{"compound": "NiGaF₅", "space_group": "Immm", "system": "cell parameters taken from ZnGaF₅", "method": "DFT (r2SCAN)", "average distance from each atom to its closest neighbor [Å]": 1.883, "average nearest-neighbor distance at the 2-coordinate Ni site [Å]": 1.895}
{"compound": "La₂AgSi₂", "space_group": "C2/m", "method": "PET-OMAD-S (machine-learned potential)", "volume [Å³/atom]": 23}
{"compound": "Mo2N", "space_group": "P42/mnm", "method": "DFT (r2SCAN)", "calculated bandgap energy [eV]": 0.0, "observed": "Mo2N (phase not stated): band gap 0 eV (a metal, no gap)"}
{"compound": "Ba₂SnBi₂", "space_group": "Cmc2₁", "method": "PET-OMat-S (machine-learned potential)", "lowest ω_opt(Γ) (< 0 if imaginary) [cm-1]": 27.77}
{"compound": "ZnAu₂Ga", "space_group": "P6₃/mmc", "method": "WC", "remark": "doubtful: it includes the strain energy of another functional's geometry", "formation energy from the elements [eV atom⁻¹]": -0.2}
{"compound": "ZnN6", "space_group": "C2", "system": "at 2 GPa", "method": "DFT (r2SCAN)", "remark": "doubtful", "conduction-band effective mass [mₑ]": 1.17}
{"compound": "YCo", "space_group": "Cmcm", "system": "-3% uniaxial strain along [100]", "method": "mBEEF", "electronic DOS in a window of about ±0.2 eV centered on the Fermi energy [states/eV per atom]": 0.865, "mean Fermi velocity ⟨vF⟩ [10⁵ m/s]": 1.965, "strain energy [meV/atom]": 2.967, "tension-positive uniaxial stress [GPa]": -1.623}
{"compound": "K₅AuCl₄", "space_group": "C2/m", "method": "DFT-PBEsol", "formation energy from the elements [eV atom⁻¹]": -1.6}
{"compound": "Cs₂MnF₆", "space_group": "P3̄m1", "method": "DFT-PBEsol", "volume [Å³/atom]": 18}
{"compound": "GaB₃N₂P₂", "system": "nanosheet, uniaxial strain of -1% in the sheet plane, transverse to the shortest primitive vector", "method": "LAK", "calculated lowest direct bandgap [eV]": 2.482}
{"compound": "CuSO4", "space_group": "C2/c", "method": "SevenNet-0 (machine-learned potential)", "volume [Å³/atom]": 14, "observed": "CuSO4 (Pnma): volume 11.36 Å³/atom (diffraction)"}
{"compound": "AlPt₂Cu₅", "space_group": "C2/m", "method": "EAM (force field)", "lowest ω_opt(Γ) (< 0 if imaginary) [cm-1]": 66.68}
{"compound": "ordered In₀.₅Ga₀.₅As₀.₂₅Sb₀.₇₅", "space_group": "R3̄m", "system": "-2.25% uniaxial deformation along [0001]", "method": "DFT-PBEsol", "remark": "doubtful", "electronic DOS in a window of about ±0.2 eV centered on the Fermi energy [states/eV per atom]": 0.585}
{"compound": "CaMnF₆", "space_group": "P312", "method": "WC", "formation energy from the elements [eV atom⁻¹]": -2.9}
{"compound": "Ta₅CN₄", "space_group": "R3̄m", "system": "at p = 6 GPa", "method": "hybrid DFT (HSE06)", "calculated bandgap energy [eV]": 0.0}
{"compound": "Ga4AlAsN6", "space_group": "R3", "method": "DFT (r2SCAN)", "theoretical density [g/cm³]": 5.439, "average distance from each atom to its closest neighbor [Å]": 1.913, "unit cell dimension a [Å]": 5.674, "unit-cell edge length c [Å]": 15.27, "average nearest-neighbor distance at the 4-coordinate As site [Å]": 2.144}